How well do first-principles methods describe La4Cu6MnS10 (P-1)?

Volume. Experiment gives 19.36 Å³/atom (diffraction). Calculations give 19.48 Å³/atom with r²SCAN0, 19.49 Å³/atom with DFT-HSE06, 19.49 Å³/atom with optB88-vdW, 19.09 Å³/atom with rev-vdW-DF2, 19.03 Å³/atom with optB86b-vdW, 19.37 Å³/atom with DFT-r2SCAN, 20.22 Å³/atom with RPBE, 20.02 Å³/atom with revPBE, 20.53 Å³/atom with LAK, 19.51 Å³/atom with DFT-PBE, 20.61 Å³/atom with B3LYP, 18.5 Å³/atom with DFT-PBEsol, 19.48 Å³/atom with PBE0 and 17.96 Å³/atom with DFT (LDA).